| Crystal | Symmetry | System | Method | Result | experiment |
|---|---|---|---|---|---|
| Si3B4O12 | Cmc21 | - | DFT (r2SCAN) | cell volume per atom 23.7 Å3/atom | - |
| monoclinic ThHfO4 | No. 15 | - | DFT (r2SCAN) | ΔH_f -3.96 eV per atom | - |
| orthorhombic RhOF | No. 59 | - | r2SCAN+D4 | magnetic moment 0.00 μB per atom | - |
| tetragonal MnZnAs | No. 129 | - | DFT (r2SCAN) | magnetic moment 0.00 μB per atom | - |
| hexagonal CsLuF4 | No. 194 | - | hybrid DFT (HSE06) | cell volume per atom 18.0 Å3/atom | - |
| cubic CeMgNi4 | No. 216 | - | DFT (r2SCAN) | density 7.86 g/cm3; formation energy with respect to competing phases -40 meV per atom; E_coh 4.38 eV per atom; DOS at E_F 0.28 per eV per atom | - |
| trigonal MgZr2Br6 | No. 164 | - | hybrid DFT (HSE06) | calculated min. direct gap 1.83 eV | - |
| monoclinic CuCoMnF6 | No. 5 | - | r2SCAN+U | density 4.56 g/cm3; formation energy with respect to competing phases 58 meV per atom | - |
| orthorhombic KCaCl3 | No. 63 | - | DFT (r2SCAN) | ε_∞ (r2SCAN) 2.58 | - |
| rhombohedral K2ScCrO4 | No. 166 | transition: Curie | r2SCAN+U fit to orders, Monte Carlo | Curie temperature from energy mapping 26 K | - |
| tetragonal Na3Ca2Ru2Si2 | No. 139 | - | DFT (r2SCAN) | magnetic moment 0.00 μB per atom | - |
| tetragonal Cs2LiMnCl6 | No. 139 | - | r2SCAN+U+rVV10 | maximum on-site magnetic moment 3.81 Bohr magnetons; magnetization 0.18 T; min(E_non-FM) − E_FM 6 meV per magnetic atom | - |
| hexagonal Ni7Cu | No. 187 | - | DFT-PBE | cell volume per atom 11.0 Å3/atom | - |
| rhombohedral KLu(SeO4)2 | No. 148 | - | DFT (r2SCAN) | density 4.50 g/cm3; formation energy with respect to competing phases -14 meV per atom; E_coh 4.41 eV per atom | - |
| monoclinic Ag2TeS3 | No. 9 | - | DFT (r2SCAN) | ε_∞ (r2SCAN) 8.94 | - |
| trigonal LaHfSbO6 | No. 149 | - | DFT-PBE | ΔH_f -2.68 eV per atom | - |
| orthorhombic Cs2CuInCl6 | No. 44 | - | r2SCAN+rVV10 | magnetic moment 0.00 μB per atom | - |
| monoclinic BaSeO3 | No. 14 | - | DFT-PBE | density 4.55 g/cm3; E_coh 4.65 eV per atom | - |
| hexagonal VWN2 | No. 194 | - | DFT (r2SCAN) | ΔH_f -0.89 eV per atom | - |
| FeO2H | P2/c | - | r2SCAN+rVV10 | maximum on-site magnetic moment 3.73 Bohr magnetons; magnetization 0.00 T; min(E_non-FM) − E_FM -376 meV per magnetic atom | FeO2H (Pnma): ordered moment 3.64 μB (for Fe, 64.8 K, neutron powder diffraction); FeO2H (goethite, Pnma): saturation magnetisation 0.0025 T (weak parasitic ferromagnetism, approximate) |
| cubic AcCu3Tc4O12 | No. 204 | - | DFT-PBEsol | αK_T (PBEsol, 300 K) 4.91 MPa/K | - |
| rhombohedral CsLaTe2 | No. 166 | - | r2SCAN+rVV10 | density 5.10 g/cm3; formation energy with respect to competing phases -111 meV per atom; E_coh 4.26 eV per atom | - |
| monoclinic Na2PbGe2O7 | No. 15 | - | DFT (r2SCAN) | cell volume per atom 13.0 Å3/atom | - |
| hexagonal Ba5In5Pb | No. 187 | - | DFT (r2SCAN) | magnetic moment 0.00 μB per atom | - |
| Co2(PO4)(OH) | Cc | - | DFT (r2SCAN) | magnetic moment 0.00 μB per atom | - |
| monoclinic K2LiVCl6 | No. 12 | - | r2SCAN+U+rVV10 | density 2.43 g/cm3; formation energy with respect to competing phases -11 meV per atom | - |
| Y2Rh3B2 | Cmcm | no spin | DFT (r2SCAN) | density 7.70 g/cm3; E_coh 6.04 eV per atom; DOS at E_F 0.43 per eV per atom | - |
| orthorhombic ZrBeSi | No. 62 | - | DFT (r2SCAN) | magnetic moment 0.00 μB per atom | - |
| trigonal Ge2Sb2TeI5 | No. 156 | - | r2SCAN+rVV10 | cell volume per atom 35.6 Å3/atom | - |
| orthorhombic KCu2VSe4 | No. 28 | - | hybrid DFT (HSE06) | calculated min. direct gap 1.77 eV | - |
| monoclinic LiPO3 | No. 9 | - | hybrid DFT (HSE06) | calculated band gap 7.64 eV | - |
| tetragonal Tl2TeBr6 | No. 128 | - | r2SCAN+rVV10 | magnetic moment 0.00 μB per atom | - |